| Compound | Symmetry | System | Method | Remark | Highest Γ-point phonon frequency [1/cm] | experiment |
|---|---|---|---|---|---|---|
| PbTe | P6_3/mmc | - | DFT-HSE06 | without LO-TO splitting | 101 | PbTe (Fm-3m): highest zone-centre phonon 31.69 cm⁻¹ (300 K, zone-centre TO phonon) |
| double perovskite Ba2ScNbO6 | - | - | DFT-PBEsol | without LO-TO splitting | 793 | - |
| Ra2AuInO4 | P4/mmm | +0.75% biaxial strain in the (110) plane | DFT-r2SCAN | without LO-TO splitting | 618 | - |
| VPd2 | Immm | -2.4% uniaxial strain along [001] | MEAM (force field) | without LO-TO splitting | 266 | - |
| RbBTiO4 | F-43m | - | DFT-r2SCAN | without LO-TO splitting | 1056 | - |
| Li2TlP | Fm-3m | - | DFT (LDA) | without LO-TO splitting | 288 | - |
| Cs2CdZnF6 | Fm-3m | - | PBEsol+U | without LO-TO splitting | 456 | - |
| Na3LuCl6 | R3 | - | DFT-PBEsol | without LO-TO splitting | 267 | - |
| W3RuN4 | P3m1 | - | DFT-PBEsol | without LO-TO splitting | 739 | - |
| YScCu2Ga2 | P-3m1 | at 3 GPa | HSEsol | without LO-TO splitting | 256 | - |
| Ru3Zn | P4/mmm | on the lattice of Co3Zn | DFT-HSE06 | without LO-TO splitting | 308 | - |
| InAlSe3 | C2/m | at 1.5 GPa | r2SCAN+D3(BJ) | without LO-TO splitting | 398 | - |
| Hf2TaC3 | P-3m1 | - | PET-OMat-S (machine-learned potential) | without LO-TO splitting | 650 | - |
| Ag2VPO6 | C2/m | -1% biaxial strain in the (010) plane | DFT-PBEsol | without LO-TO splitting | 1040 | - |
| VGaF6 | R-3 | +2.25% biaxial strain in the (0001) plane, other dimensions held | HSE12s | without LO-TO splitting | 693 | - |
| ordered Sc0.5Ga0.5N | P2/m | -1.2% biaxial strain in the (100) plane | PET-OMAD-S (machine-learned potential) | without LO-TO splitting | 690 | - |
| Sr4BiTe2Br | I4/mmm | - | PBEsol+D3 | without LO-TO splitting | 142 | - |
| Zr2As | I4/mmm | at 16 GPa | SevenNet-l3i5 (machine-learned potential) | without LO-TO splitting | 296 | - |
| Co2CuSi2 | P4/mbm | - | MACE-MPA-0 (machine-learned potential) | without LO-TO splitting | 414 | - |
| RbCaAuS2 | Cmme | - | MACE-MPA-0 (machine-learned potential) | without LO-TO splitting | 328 | - |
| Ta4ZnC2P | P-6m2 | - | HSEsol | without LO-TO splitting | 689 | - |
| Heusler YAu2In | Fm-3m | - | SevenNet-l3i5 (machine-learned potential) | without LO-TO splitting | 132 | - |
| PoO2 | Fm-3m | - | LDA+SOC | without LO-TO splitting | 456 | - |
| Mg4TaVAs6 | Cm | - | DFT-PBEsol | without LO-TO splitting | 352 | - |